Formula & Symmetry & System & measured & Method & Remark & Result \\
\hline
HfB2O5 & P21/c & - & - & r²SCAN+D3 & - & isotropic shear modulus 150 GPa; isotropic Young's modulus 373 GPa; isotropic Poisson's ratio 0.244; elastic constant C11 425 GPa; elastic constant C12 148 GPa; elastic constant C13 112 GPa \\
YbAl2 & Fd-3m & - & - & rev-vdW-DF2 & - & formation energy -0.44 eV per atom \\
double perovskite strontium aluminum niobate & - & - & - & PBE0 & - & volume 11.7 Å³ per atom \\
orthorhombic silicon(IV) sulfide & - & - & a = 5.564 Å (structure determination, on the paper's own axes) & HSEsol & - & lattice constant a 5.971 Å; lattice constant b 9.679 Å; lattice constant c 5.531 Å \\
C40 niobium disilicide & - & - & formation enthalpy = -138.2 kJ/mol, or -0.4774 eV/atom & SCAN & - & formation energy -0.52 eV per atom \\
strontium diazide (Sr(N$_3$)$_2$) & Fddd & - & - & LDA & of the electrons alone, at long wavelengths & refractive index 1.78; birefringence 0.410 \\
rocksalt caesium fluoride & Fm$\bar{3}$m & - & bulk modulus = 25 GPa (295 K, average of room-temperature measurements in Landolt-Börnstein) & rVV10 & - & bulk modulus 29 GPa \\
L12 IrMn$_3$ & - & - & - & HSE & - & magnetic moment 1.05 μB per atom \\
AsI3 & R-3 & on the r2SCAN+rVV10 structure & band gap = 2.08 eV (293 K, indirect, optical absorption) & PBE0 & - & calculated band gap 3.48 eV \\
PtZr & Cmcm & - & - & vdW-DF-cx & - & lattice constant a 3.404 Å; lattice constant b 10.316 Å; lattice constant c 4.278 Å \\
barium manganese arsenide (BaMn$_2$As$_2$) & I4/mmm & - & - & rev-vdW-DF2 & - & formation energy -0.68 eV per atom \\
Ni3B & Pnma & - & volume = 9.48 Å³/atom (293 K, diffraction) & HSEsol & - & volume 8.9 Å³ per atom \\